First-principles data

formula, symmetry, system, method, remark, mean atomic volume [Å3/atom], observed
orthorhombic ZnGeO3, "Amm2, no. 38", -, GGA-PBEsol, -, 14.3, -
rhombohedral Ga4P3Bi, "R3m, no. 160", -, GFN1-xTB (tight binding), -, 25.8, -
trigonal Al5GaN4P2, "P3m1, no. 156", at 3 GPa, PET-OMAD-S (machine-learned potential), -, 13.0, -
tetragonal Ru2VZr, "P4/mmm, no. 123", -, GGA-PBEsol, -, 15.0, -
hexagonal InCu, "P6/mmm, no. 191", -, r²SCAN+D3(BJ)-ATM, -, 18.1, -
Pd3InCu2, P-3m1, -, r²SCAN+D3(BJ), -, 14.7, -
monoclinic In4BAs2PSb2, "Cm, no. 8", -, PET-MAD-S 1.6+D3(BJ) (machine-learned potential), -, 26.2, -
monoclinic YClI2, "C2/m, no. 12", -, r²SCAN+D3(BJ), -, 40.5, -
tetragonal InZnZrHf, "I4/mmm, no. 139", -, HISS, -, 19.9, -
tetragonal HgAg2SiTe4, "I-42m, no. 121", -, r2SCAN meta-GGA, -, 31.6, -
WAl5, R32, +3.6% uniaxial strain along [1-100], r2SCAN meta-GGA, -, 15.4, -
orthorhombic LaBa, "Cmmm, no. 65", -, MACE-MPA-0 (machine-learned potential), doubtful: it relaxed to a cell whose proportions differ from the given one's by over 8%, 47.5, -
orthorhombic InTe, "Pnnm, no. 58", -, r2SCAN meta-GGA, doubtful: it relaxed to a cell whose proportions differ from the given one's by over 8%, 33.5, InTe (Fm-3m): volume 29.22 Å³/atom (diffraction)
2H-GaAs, -, -, r²SCAN+D3(BJ)-ATM, -, 22.5, GaAs (F-43m): volume 22.59 Å³/atom (diffraction)
Ga2Al2P3N, P3m1, -, SevenNet-0 (machine-learned potential), -, 18.5, -
orthorhombic HfZrGe2O8, "Immm, no. 71", at 5 GPa, r2SCAN meta-GGA, -, 10.8, -